Simulation summary

Crystal & Space group & Case & Method & Remark & Result & experimental value \\
\hline
Pt₃IrGe₄ & P2₁/m, No. 11 & - & r2SCAN & - & bulk modulus 172 GPa & - \\
GaHf₂C & P6₃/mmc, No. 194 & - & r2SCAN & - & net magnetization 0.00 μB per atom & - \\
PdMgPr₂O₆ & P2₁/c, No. 14 & - & r2SCAN & 4f moments left out & net magnetization 0.00 μB per atom & - \\
GeSiS₃ & P2₁/c, No. 14 & - & r2SCAN & - & net magnetization 0.00 μB per atom & - \\
Co₂Hf₃Si₃ & Cmcm, No. 63 & - & r2SCAN & - & V/N 15.0 A^3/atom & - \\
La₂O₃ & P6₃mc, No. 186 & - & HSE06 & - & calculated E_gap 5.22 eV & La2O3 (P-3m1): band gap 5.5 eV (optical edge) \\
Ga₂CdCaBaGeO₈ & Pc, No. 7 & start: r²SCAN & G0W0 from r2SCAN & - & minimum direct band gap E_g (G0W0 on r2SCAN) 4.99 eV; smallest vertical gap minus band gap by single-shot GW on r2SCAN orbitals 0.03 eV & - \\
BiAlAgY₅ & Fmmm, No. 69 & V_Bi⁰ center, Bi-rich growth conditions & r2SCAN & - & E_f 3.75 eV & - \\